compound  space group  theory  average volume per atom [Å³ per atom]  measured
Cs2HgCrS4  I-4, No. 82  GGA-PBE  31.6  -
SrGeO2Se  Cm, No. 8  r2SCAN+rVV10  21.6  -
Th(SO4)F2  C2/c, No. 15  r²SCAN  16.7  -
BaTa2O5F2  I4/mmm, No. 139  r2SCAN+rVV10  12.9  -
PbHgF4  Fddd, No. 70  r²SCAN  15.7  -
ZrCl  P-3m1, No. 164  rev-vdW-DF2  22.0  ZrCl (R-3m): volume = 22.37 Å³/atom (diffraction)
Y2SnICl  P2/m, No. 10  r²SCAN  33.5  -
Os3Al3Si4  Im-3m  GGA-PBE  16.1  -
Au3SbS3  R3c, No. 161  r²SCAN  22.9  -
LiErSn  P6_3mc, No. 186  GGA-PBE  22.7  -
Th3RhIr2P3  P6_3/mmc, No. 194  r²SCAN  19.9  -
LiB  C2/m, No. 12  r²SCAN  10.5  -